Simulation summary

PET-OMAD-S+D3(BJ) (machine-learned potential) gives Al4TeSe2S (P3m1, no. 156) (+2.25% [1-100]/[0001] shear strain) a total energy per atom referenced to zero strain of 0.353 meV atom⁻¹ and a shear stress of 0.236 GPa.

GGA-PBEsol predicts that FeCoMnNi (Pmmm, no. 47) (remark: not the ground state) has a cell volume per atom of 10.4 Å³/atom.

GGA-PBE gives a 2D sheet of PbO (uniaxial strain ε_xx = +2%, x ∥ shortest lattice vector) an EA of 2.01 eV.

GGA-PBEsol predicts that CO2 (C2/c, no. 15) has a cell volume per atom of 6.9 Å³/atom. In experiments on CO2 (Pa-3), the volume is 14.82 Å³/atom (150 K, diffraction).

GGA-PBEsol gives Pd3PtGe2V2 (Pm) a cell volume per atom of 14.3 Å³/atom.

GLLB-SC predicts that K4ZnP2 (R-3m, no. 166) has a theoretical bandgap energy of 3.12 eV.

optB88-vdW predicts that BaTaO3 (Pm-3m, no. 221) has a Poisson's ratio from the Hill-averaged bulk and shear moduli of 0.267, a speed of sound (longitudinal, polycrystalline) of 6.041 km s⁻¹, a v_t (polycrystal) of 3.407 km s⁻¹ and a θ_D^el of 468.8 K.

PW91 predicts that Pd4Co2Si3 (Amm2, no. 38) (in the ferromagnetic phase) has a theoretical bandgap energy of 0.00 eV.

r²SCAN predicts that FePI (Pmn21) (+1% uniaxial strain along [010]) has a total energy per atom referenced to zero strain of 0.471 meV atom⁻¹ and a uniaxial stress (+ tensile, − compressive) of 0.819 GPa.

r²SCAN+rVV10 predicts that WMo3S8 (Pmm2, no. 25) (+1% (010) biaxial strain) has a hole effective mass (harmonic mean over directions) of 0.685 m₀, a total energy per atom referenced to zero strain of 3.063 meV atom⁻¹ and a mean biaxial stress (tension positive) of 2.841 GPa.

GGA-PBE gives RhCu (Cmmm, no. 65) a DOS within ~0.2 eV of E_F of 1.300 states/eV per atom and a Fermi-surface average of v_F of 3.395 10⁵ m/s.

PBE+U predicts that KVTeO4 (P63, no. 173) has a formation energy per atom of -1.86 eV atom⁻¹.

GGA-PBE gives CrTiZrN3 (Imm2) (-0.5% biaxial strain in the (001) plane) a unit cell dimension a of 3.059 Å, a unit-cell parameter b of 4.374 Å, a lattice constant c of 9.191 Å, a mass density of 6.295 g/cm3, an average nearest-neighbour interatomic distance of 2.107 Å and a shortest bond length from Cr to its first coordination sphere of 2.068 Å.

GGA-PBEsol predicts that Pt2TlZn (P4/mmm) (on the lattice of Pt2CdZn) has an average nearest-neighbour interatomic distance of 2.666 Å and an average nearest-neighbor distance at the 12-coordinate Tl site of 2.899 Å.

GGA-PBEsol predicts that Co4TiGe (P-6m2, no. 187) has a mass density of 8.685 g/cm3, an average nearest-neighbour interatomic distance of 2.358 Å, a unit cell dimension a of 3.998 Å, a lattice constant c of 4.920 Å and an average nearest-neighbor distance at the 11-coordinate Ti site of 2.503 Å.

r²SCAN gives AuTl3 (Pm-3n, no. 223) a cell volume per atom of 26.9 Å³/atom.

HSE06@PBE gives In6Ga2Te3Se5 (Pm) (+1% biaxial strain in the (001) plane) a theoretical bandgap energy of 0.39 eV.

PET-OMat-S (machine-learned potential) predicts that Zr2TiC (P63/mmc, no. 194) has a cell volume per atom of 17.4 Å³/atom.

GGA-PBEsol gives a 2D sheet of TiO2 an EA of 5.62 eV.

GGA-PBE predicts that Ni2GeSi (Pmn21, no. 31) (uniaxial strain ε = -2.4% along [001]) has a unit cell dimension a of 3.436 Å, a unit-cell parameter b of 5.342 Å, a lattice constant c of 5.603 Å, a mass density of 7.043 g/cm3, an average nearest-neighbour interatomic distance of 2.320 Å and a shortest bond length from Ge to its first coordination sphere of 2.365 Å.

GW (G0W0 from PBE) predicts that AlInO3 (R3c, no. 161) has a theoretical bandgap energy of 4.40 eV.

GW (G0W0 from PBE) gives Li3SbS4 (P-43m, no. 215) a theoretical direct band gap of 4.940 eV.

GGA-PBE gives Na2TeO3 (Pma2) a hole effective mass (harmonic mean over directions) of 1.797 m₀.

GGA-PBE predicts that Zn2SeTe (P3m1, no. 156) has a cell volume per atom of 26.6 Å³/atom.

GGA-PBE predicts that PdCo3 (R-3m) has a formation energy per atom of 0.09 eV atom⁻¹.

HSE06@PBE gives B3NP2 (Imm2) (+3% biaxial strain in the (100) plane, other dimensions held) a theoretical direct band gap of 1.728 eV.

LAK predicts that Si7C4Ge3 (Imm2, no. 44) has a DOS within ~0.4 eV of E_F of 0.148 states/eV per atom.

RPBE gives CsRbH2 (R-3m, no. 166) a cell volume per atom of 33.4 Å³/atom.

GGA-PBEsol predicts that SnGe2SiO8 (C2/m, no. 12) (-0.5% (001) biaxial strain) has a theoretical direct band gap of 1.914 eV.

GGA-PBEsol gives V2MoRu (Fm-3m) (at 6 GPa) a cell volume per atom of 13.2 Å³/atom.

WC predicts that Ag3Cu3Sn2 (P-6m2, no. 187) has a DOS within ~0.2 eV of E_F of 0.268 states/eV per atom.

GGA-PBEsol gives La8N4S3Se3 (Pm, no. 6) a shortest bond length from N to its first coordination sphere of 2.338 Å and a d_max from N to its first coordination shell of 2.421 Å.